Calculations on RuLaKO4 in I4mm with SevenNet-0 (machine-learned potential) yield a lowest optical-branch frequency at the BZ center (negative for an imaginary mode) of 49.68 cm-1.
With PBEsol+SOC, we obtain for AcN in P63mc a calculated bandgap energy of 0.00 eV.
Calculations on Al2ErGe2 in P-3m1 with PBEsol yield a net magnetization of 0.48 μB/atom.
With PET-OMAD-S (machine-learned potential), we obtain for Mg2InVO6 in Cc (+1% biaxial strain in the (001) plane) a strain energy per atom of 1.168 meV atom⁻¹ and an average in-plane stress (tensile positive) of 1.548 GPa.
Calculations on CrTi6C4Nb in P-6m2 with PBE yield an E_f of -0.55 eV/atom.
Calculations on Zr3HfSi3Ge in Pm with PBE yield a Zr-site bond length averaged over the 7 nearest neighbours of 2.799 Å.
Calculations on Hg2Mn6CN in P4/mmm with TPSS yield a net magnetization of 1.92 μB/atom.
With r²SCANh, we obtain for TiHf3O8 in C222 a calculated bandgap energy of 4.32 eV.
With PBEsol, we obtain for Fe2BiTiO6 in R3 a net magnetization of 0.01 μB/atom.
Calculations on a nanosheet of ScSbSe2Te with PBE (remark: doubtful) yield a valence band maximum below the vacuum level of 5.95 eV.
With PBE+D3(BJ), we obtain for cubic perovskite potassium tin triiodide in Pm-3m (at 1.5 GPa) (remark: doubtful: the gap is so narrow that the bands may be crossed or inverted) a calculated bandgap energy of 0.06 eV.
Calculations on Mg2ZnO3 in Immm (+3% biaxial strain in the (001) plane) with PBEsol yield an electron effective mass of 0.28 m₀.
In experiments on unstrained La2Co3 (Cmce), the ordered moment is 0.35 μB (powder, for Co, neutron diffraction). Calculations on La2Co3 in Cmce (+2.4% uniaxial strain along [001]) with PBEsol yield a density of states within about 0.2 eV of the Fermi energy of 0.907 states/eV per atom, a spin polarization near the Fermi level of -29.13 %, a largest on-site spin moment of 0.827 Bohr magnetons, a strain energy per atom of 0.720 meV atom⁻¹ and a uniaxial stress (tension positive) of 0.570 GPa.
Calculations on Mo4WTa3N4 in P4mm (+1.5% biaxial strain parallel to (001)) with PBEsol yield a strain perpendicular to the (001) plane of -1.084 %.
In experiments on unstrained GaSb (zincblende, F-43m), the density is 5610 kg/m³ (298 K). With PBEsol, we obtain for zinc-blende GaSb in F-43m (+2% biaxial strain in the (001) plane) a crystal density of 5.456 g/cm^3, an average nearest-neighbor distance ⟨dNN⟩ of 2.666 Å, a shortest center-to-vertex distance in the Sb coordination polyhedron of 2.666 Å, a longest Sb–neighbour distance in the first coordination sphere of 2.666 Å and a strain perpendicular to the (001) plane of -1.832 %.
With r2SCAN, we obtain for GeTi3O8 in P312 (under uniaxial strain of -1.5% in the [0001] direction) a calculated bandgap energy of 4.07 eV.
With PET-OMat-S (machine-learned potential), we obtain for AgLiCl2 in P4/mmm an elastic constant C44 of 11.95 GPa.
Calculations on MoWS2Se2 in P-6m2 (-0.5% biaxial strain parallel to (0001)) with GFN1-xTB (tight binding) (remark: doubtful: it relaxed to a cell whose proportions differ from the given one's by over 8%) yield a lowest optical-branch frequency at the BZ center (negative for an imaginary mode) of 24.50 cm-1.
Calculations on ZrPtGe in F-43m with LDA yield an incompressibility of 169 GPa.
Calculations on NiPtGe3 in P3m1 with PBEsol yield a density of states within about 0.2 eV of the Fermi energy of 0.485 states/eV per atom.
In the lab, BaAl2Si2O8 (P21/c) shows a volume of 14.35 Å³/atom (diffraction). With rigid-ion Morse (force field), we obtain for BaAl2Si2O8 (barium aluminum silicate) in P-3 an atomic volume of 14.3 Å3/atom.
With PBE+U, we obtain for V3RuO9 in C2/c a net magnetization of 0.08 μB/atom.
With r2SCAN, we obtain for Ti2AlCuO6 in R3 (-1.5% biaxial strain parallel to (0001)) (remark: without LO-TO splitting) a highest optical phonon frequency at Γ of 748 cm-1.
With PBE, we obtain for AlInO3 in P63/mmc (under biaxial strain of +2% in the (10-10) plane, other dimensions fixed) an electron effective mass of 0.25 m₀.